{"formula": "La₂Y₂PSbBi₂", "sg": "No. 10", "case": "-1.2% biaxial strain in the (100) plane", "xc": "DFT-LDA", "average volume per atom [Å³/atom]": 29}
{"formula": "CuPS3", "sg": "P42/mnm", "case": "+1.2% uniaxial strain along [001]", "xc": "DFT (PBEsol)", "theoretical energy gap [eV]": 1.1, "observed": "unstrained CuPS3 (P42/mnm): band gap 2.2 eV (298 K, UV-vis diffuse reflectance)"}
{"formula": "BaSr₂ZrAl₂O₉", "sg": "No. 164", "xc": "r2SCAN meta-GGA", "density of states within about 0.4 eV of the Fermi energy [states/eV per atom]": 0.619}
{"formula": "SrCa₂Ga₄", "sg": "No. 71", "case": "+3.6% biaxial strain in the (001) plane, other dimensions held", "xc": "HSE06 hybrid DFT", "density of states within about 0.2 eV of the Fermi energy [states/eV per atom]": 0.410, "E(ε) − E(0) [meV per atom]": 20.63, "average of the two in-plane principal stresses (tension taken as positive) [GPa]": 3.139}